compound & symmetry & case & functional & result & lab value \\
\hline
δ-TiH₂ & Fm3̄m & - & vdW-DF3-opt2 & magnetization M 0.00 μB/atom & - \\
chalcopyrite CuGaTe₂ & - & - & HSE06, corrected for spin-orbit coupling & calculated direct gap Eg^dir 1.09 eV & band gap = 1.24 eV (at about 300 K) \\
hexagonal CrH & P6₃/mmc & - & revPBE & K0 239 GPa & bulk modulus = 248 GPa (298 K, DAC XRD compression) \\
L10 FePt & P4/mmm & on the r2SCAN structure & RPA & E_coh 5.26 eV atom⁻¹ & - \\